First-principles data

When cubic MgV4O8 in F-43m, #216 is calculated with DFT-LDA, the net magnetic moment μ is 0.41 μB/atom. We ran GGA-PBE on Mn3Cr3O8 in R-3m (remark: not the ground state) and found that its net magnetic moment μ is 1.64 μB/atom. When rhombohedral FeNiTi2O6 in R3, #146 is calculated with HSE06 hybrid DFT, the net magnetic moment μ is 0.60 μB/atom. When cubic NdVO3 in Pm-3m, #221 is calculated with r2SCAN+rVV10, the net magnetic moment μ is 1.00 μB/atom. When cubic manganese monoselenide (MnSe) in F-43m, #216 (ferromagnetic (001) sheets with alternating magnetization) is calculated with GGA-PBE, the net magnetic moment μ is 0.00 μB/atom. We ran GGA-PBE on cubic antiperovskite Fe3ZnC (+1.6% biaxial strain in (001), no Poisson relaxation) and found that its net magnetic moment μ is 0.83 μB/atom. When orthorhombic MgFeNi2B2 in C222, #21 is calculated with GGA-PBE, the net magnetic moment μ is 0.08 μB/atom. Experiment gives unstrained FeCoMnNi (fcc, Fm-3m) a saturation moment per atom of 0.19 μB (as-cast, not at 0 K). We ran GGA-PBEsol on orthorhombic FeCoMnNi in Pmmm, #47 (-2% [100] uniaxial strain) and found that its net magnetic moment μ is 1.02 μB/atom. When monoclinic FeCo5 in P2/m, #10 is calculated with GGA-PBEsol, the net magnetic moment μ is 1.74 μB/atom. We ran r2SCAN meta-GGA on RbCoAsO4 in Pna21 and found that its net magnetic moment μ is 0.43 μB/atom. When trigonal TaReSe3Te in P3m1, #156 is calculated with PBE+D3(BJ), the net magnetic moment μ is 0.00 μB/atom. We ran DFT-LDA on cubic MnCo in Pm-3m, #221 (-1.5% (111) biaxial strain) and found that its net magnetic moment μ is 1.94 μB/atom. In the lab, CsFeF3 (P63/mmc) shows a saturation moment per atom of 0.262 μB (6H). When hexagonal CsFeF3 is calculated with PBE+U, the net magnetic moment μ is 0.53 μB/atom. We ran GGA-PBEsol on cubic Na3MoF6 in Fm-3m, #225 (at 15 GPa) and found that its net magnetic moment μ is 0.30 μB/atom. We ran LAK on rhombohedral CaY2CrO6 in R-3, #148 (at 8 GPa) and found that its net magnetic moment μ is 0.20 μB/atom. When cubic Re2CoSi in F-43m, #216 is calculated with WC, the net magnetic moment μ is 0.45 μB/atom. We ran r2SCAN meta-GGA on hexagonal MoVS2Se2 in P-6m2, #187 and found that its net magnetic moment μ is 0.15 μB/atom. When cubic Mg4Co7As6 in Im-3m, #229 is calculated with GGA-PBE, the net magnetic moment μ is 0.00 μB/atom. When tetragonal Fe3CoNi2 in P4/mmm, #123 (+1% (001) biaxial strain) is calculated with GGA-PBEsol, the net magnetic moment μ is 1.80 μB/atom. When tetragonal GeNi2O4 in I-42m, #121 is calculated with GGA-PBE, the net magnetic moment μ is 0.57 μB/atom. When hexagonal CuNi in P-6m2, #187 is calculated with GGA-PBEsol (remark: doubtful), the net magnetic moment μ is 0.05 μB/atom. We ran r2SCAN+rVV10 on rhombohedral lithium iron dioxide (LiFeO2) in R3m, #160 (remark: not the ground state) and found that its net magnetic moment μ is 1.25 μB/atom. When inverse trirutile Mn2TeO6 in P42/mnm, #136 (-2% [110] uniaxial strain) is calculated with GGA-PBEsol, the net magnetic moment μ is 0.67 μB/atom. We ran GGA-PBEsol on orthorhombic lithium iron(II) arsenate (LiFeAsO4) in Pnma, #62 (same cell size and shape as LiFePO4) and found that its net magnetic moment μ is 0.57 μB/atom. When HfRuCrN3 in I4mm is calculated with DFT-LDA, the net magnetic moment μ is 0.40 μB/atom. We ran GGA-PBEsol on Mn2NiGaAl4 in Pmmm and found that its net magnetic moment μ is 0.59 μB/atom. We ran GGA-PBEsol on CdCrSi in C2 and found that its net magnetic moment μ is 0.14 μB/atom. When monoclinic VPtTe4 in P2/m, #10 (-2.4% strain along the [100] axis, no transverse cell relaxation) is calculated with PBE+D3(BJ), the net magnetic moment μ is 0.28 μB/atom. We ran GGA-PBEsol on CoNiAl2 in P4/mmm and found that its net magnetic moment μ is 0.11 μB/atom. We ran DFT-LDA on orthorhombic MnFePtNi9 in Amm2, #38 and found that its net magnetic moment μ is 0.86 μB/atom. We ran GGA-PBE on tetragonal CoPt3AgCd3 in P4mm, #99 (same cell size and shape as CoNi3AgCd3) and found that its net magnetic moment μ is 0.20 μB/atom. When NiFe (alloy, Fm-3m) is measured, the saturation moment per atom is 1.64 μB (magnetic induction). We ran GGA-PBE on cubic NiFe in Pm-3m, #221 and found that its net magnetic moment μ is 1.76 μB/atom.